Calculated properties

ordered Sc$_{0.5}$Al$_{0.5}$N in Cm, (010) facet, 15.2 Å thick film
functional: DFT-PBEsol
electron affinity: 1.60 eV

TaMoS2Se2 in P3m1, P substituting for S (next to 3 Ta), 1 in 8
functional: optB88-vdW
remark: doubtful: it includes the strain energy of another functional's geometry
substitution energy: 2.02 eV

MnCrAl$_2$O$_4$Cl$_4$ in Fmm2
functional: rVV10
mean distance from Mn to its 4 nearest neighbours: 2.033 Å

ordered WS$_{1.5}$Se$_{0.5}$ in P3m1, Bi$_{\mathrm{W}}$ (next to 6 S), substitution level 1/8
functional: DFT-HSE06
remark: doubtful
net spin moment of the cell: 0.500 μB
largest spin moment on one atom: 0.117 μB

HgCdSTe in P3m1, (11-20) facet, 8.7 Å thick film
functional: DFT-PBE
remark: doubtful: it includes the strain energy of another functional's geometry
surface energy: 0.09 J/m²

ordered Hf$_{0.5}$Zr$_{0.5}$O$_2$ in I4$_1$/a, V$_{\mathrm{Zr}}^{×}$, periodic cell with 24 atoms
functional: WC
net spin moment of the cell: 4 μB
largest spin moment on one atom: 0.430 μB

NbSiC$_2$ in P6$_3$mc, (10-10) facet, 11.0 Å thick film
functional: DFT (LDA)
work function: 4.01 eV

indium aluminum phosphide InAl$_2$P$_3$ in P3m1
functional: HSE06@PBE
theoretical band gap: 2.01 eV

strontium copper oxide SrCu$_2$O$_3$ in Pmmn, (100) facet, 6.0 Å thick film
functional: DFT-PBEsol
work function: 3.92 eV

barium strontium titanium oxide BaSr$_2$Ti$_3$O$_9$ in P-3m1
functional: DFT-PBEsol
volume: 12.2 Å³ per atom

ordered AlP$_{0.4}$As$_{0.6}$ in I-4m2, (100) facet, 7.9 Å thick film
functional: WC
theoretical band gap: 1.11 eV

CsRbSnI$_2$Br$_4$ in I-4m2
functional: PET-OMAD-S (machine-learned potential)
highest zone-centre vibration of the computed cell: 200.8 cm⁻¹
energy of mixing from CsRbSnI6 and CsRbSnBr6 in the F-43m structure: 6.443 meV/atom

zincblende GaAs, (110) facet, 6.0 Å thick film
functional: PBEsol+D3(BJ)
electron affinity: 4.74 eV
experiment: electron affinity = 4.07 eV (single crystal, (110) face, photoelectric threshold minus gap)

calcium zinc antimonide CaZn$_2$Sb$_2$ in P-3m1, (11-20) facet, 8.8 Å thick film
functional: DFT-PBE
electron affinity: 3.22 eV

tetragonal SnO, sheet, 1-layer
functional: revPBE+D3(BJ)
ionization potential: 5.32 eV
experiment: SnO (P4/nmm): ionisation energy = 4.65 eV (film, p-type, measured in air, photoelectron spectroscopy in air)

α-cristobalite SiO$_2$ in P4$_3$2$_1$2, (001) facet, 7.0 Å thick film
functional: DFT-PBE
theoretical smallest direct gap: 3.662 eV
experiment: bulk SiO2 (P42/mnm): optical gap = 8.75 eV (single crystal, 290 K, optical absorption threshold)

GeSb2S2Te2 in R3m
functional: rVV10
volume: 28.4 Å³ per atom

Hf$_3$Ta$_3$BC$_5$ in P1, N$_{\mathrm{C}}$ (site 1 of 5), substitution level 1/15
functional: DFT-PBEsol
substitution energy: -1.42 eV

ordered Hg$_{0.5}$Zn$_{0.5}$Se in P3m1, (11-20) facet, 8.3 Å thick film
functional: DFT-PBE
remark: doubtful: it includes the strain energy of another functional's geometry
surface energy: 0.16 J/m²

Nb$_2$CuAl intermetallic in Pmmm, +1% biaxial strain in the (001) plane, {100} in the parent tetragonal cell
functional: WC
density of states within about 0.4 eV of the Fermi level: 0.645 states/eV per atom

Y$_2$ScIn$_3$Al$_2$N$_8$ in Pm
functional: DFT-PBEsol
hole mass (harmonic mean over directions): 0.674 m_e
energy of mixing from YSc2AlN4 and YIn2AlN4 in the R3m structure: 17.95 meV/atom

Si3P4 in I-43d, neutral P-on-Si antisite, 28-atom cell, Si-rich
functional: DFT-PBEsol
remark: doubtful: it includes the strain energy of another functional's geometry
formation energy: 0.55 eV

Ge3Si3N8 in R3, Hf substituting for Si, 1 in 6
functional: DFT-PBE
lattice constant a: 9.597 Å
lattice constant c: 5.855 Å
mean distance from the doped site to its 4 nearest neighbours: 2.044 Å
change in volume per atom: 4.032 %

SiGe5C6 in P31m
functional: DFT-PBEsol
remark: doubtful
mean electronic relative permittivity: 9.421
long-wavelength refractive index (mean over directions): 3.069

cobalt nickel silicide CoNi$_2$Si$_6$ in P-3m1
functional: PET-OMat-S (machine-learned potential)
volume: 13.1 Å³ per atom

GeSb$_2$Te$_4$ in R3m, sheet, 2 ML
functional: DFT (LDA)
cleavage energy: 0.36 J/m²

MgYAg intermetallic in P-62m
functional: r²SCAN+SOC
density of states within about 0.2 eV of the Fermi level: 0.807 states/eV per atom

YTaSi2 in Pmc21
functional: DFT-PBE
density of states within about 0.2 eV of the Fermi level: 0.265 states/eV per atom

ordered Ge$_{0.5}$Si$_{2.5}$N$_4$ in I-4, V$_{\mathrm{N}}^{×}$ (next to 3 Si), periodic cell with 28 atoms
functional: DFT-PBE
mean outward shift of the defect site's first shell of neighbours: -0.047 Å
largest shift of a host atom: 0.174 Å

FePtPd$_2$Ni$_4$ intermetallic in Pmm2, V$_{\mathrm{Ni}}^{×}$ (site 4 of 4), biaxial ε$_∥$ = -0.5% on (010) ≡ {100}_tet, 32 atoms/cell, μ$_i$ from the pure elements
functional: PET-OMat-S (machine-learned potential)
formation energy: 1.32 eV

Ta3Nb in Fm-3m, neutral Ta vacancy (next to 8 Ta), 32-atom cell, Ta-rich
functional: r²SCAN+rVV10
formation energy: 3.22 eV

nickel aluminum bismuth antimonide Ni$_4$Al$_2$BiSb in Pm
functional: DFT (LDA)
volume: 14.4 Å³ per atom